HgGa₄P₄Se (R3m), biaxially strained by +1.5% in the (0001) plane | MS0 | volume: 22.2 Å³/atom
CuGe₄SSe₄ (R3m) | PET-OMat-S (machine-learned potential) | volume: 23.3 Å³/atom
ZrTaSnS₆ (P3m1) | HSE06+D3(BJ) | volume: 20.3 Å³/atom
Ta₂CSi (Pmc2₁) | DFT-PBEsol | volume: 13.7 Å³/atom
Mn₂InGe (I4mm) | DFT-r2SCAN | volume: 17.9 Å³/atom
LuHfTaO₆ (P4₂nm) | r²SCAN+D3(BJ)-ATM | volume: 12.6 Å³/atom
Ga₃NP₂ (I4̄m2) | DFT-r2SCAN | volume: 17.0 Å³/atom
FrCdI₂Cl (P4/mmm) | DFT-r2SCAN | volume: 38.5 Å³/atom
NbRu₃ (P6₃/mmc) | DFT (LDA) | volume: 14.1 Å³/atom
Ti₂AgCu (P4mm) | DFT-r2SCAN | volume: 15.5 Å³/atom
orthorhombic SiS2 (Ibam), -3% uniaxial strain along [100] | HSE06+D3 | volume: 25.8 Å³/atom; vs experiment: unstrained SiS2 (Ibam): volume 24.96 Å³/atom (diffraction)
ordered Al₁.₅Ga₀.₅CO (Fmm2) | DFT-r2SCAN | volume: 11.4 Å³/atom
TiRh₃ (Pm3̄m) | PET-OMat-S (machine-learned potential) | volume: 14.2 Å³/atom; vs experiment: volume 13.96 Å³/atom (diffraction)
CsI₂ (C2/m) | DFT-HSE06 | volume: 59.3 Å³/atom
Mg₂CoSn (P6₃/mmc), +2% uniaxial strain parallel to [112̄0] | SevenNet-0 (machine-learned potential) | volume: 18.3 Å³/atom
ordered Ba₂.₅Ca₁.₅Cd (P1) | MACE-MPA-0 (machine-learned potential) | volume: 46.5 Å³/atom
AlB₂N₃ (I4̄m2), biaxially strained by -0.5% in the (001) plane | DFT (LDA) | volume: 7.1 Å³/atom
InAl₂PAs₂ (I4̄m2), 2 GPa | DFT-r2SCAN | volume: 23.1 Å³/atom
CsLuS₂O₈ (P3̄m1) | DFT-r2SCAN | volume: 18.1 Å³/atom
Ga3Pt2 (P-3m1) | DFT-PBEsol | volume: 16.3 Å³/atom; vs experiment: volume 15.95 Å³/atom (diffraction)
Lu2Si2O7 (C2/m), at 8 GPa | PBE0-1/3 | volume: 11.9 Å³/atom; vs experiment: Lu2Si2O7 (C2/m) at ambient pressure: volume 12.51 Å³/atom (293 K, diffraction)
bismuth trifluoride (Cmcm) | r²SCAN+D3(BJ) (remark: doubtful: two programs disagree under rVV10) | volume: 13.4 Å³/atom; vs experiment: BiF3 (Fm-3m): volume 12.10 Å³/atom (295 K, diffraction)
ZrCu₂Zn (Fm3̄m) | rMS-RPBEl | volume: 14.7 Å³/atom; vs experiment: volume 14.75 Å³/atom (diffraction)
Ti3Mo2 (R-3m) | r²SCAN+SOC | volume: 16.2 Å³/atom
BaAuIn3 (I4mm), -1% biaxial strain in the (110) plane | DFT-r2SCAN | volume: 27.6 Å³/atom
Ga₂Al₂P₃Bi (P3m1) | DFT-PBEsol | volume: 22.7 Å³/atom
V₃Ta₅ (P4/mmm) | OFR2 | volume: 16.1 Å³/atom
ordered Cd₀.₅Hg₀.₅S₀.₅Te₀.₅ (Cm) | HSE12 | volume: 30.0 Å³/atom
ordered Sc₀.₅Al₀.₅N (R3m) | TM | volume: 12.4 Å³/atom
Lu2C (P-3m1) | r²SCAN+D3(BJ)-ATM | volume: 20.5 Å³/atom
CaNi4S4O4 (C2/m) | DFT-PBEsol | volume: 13.2 Å³/atom
Zr4V3CrGe4 (C2/m) | DFT-r2SCAN | volume: 16.7 Å³/atom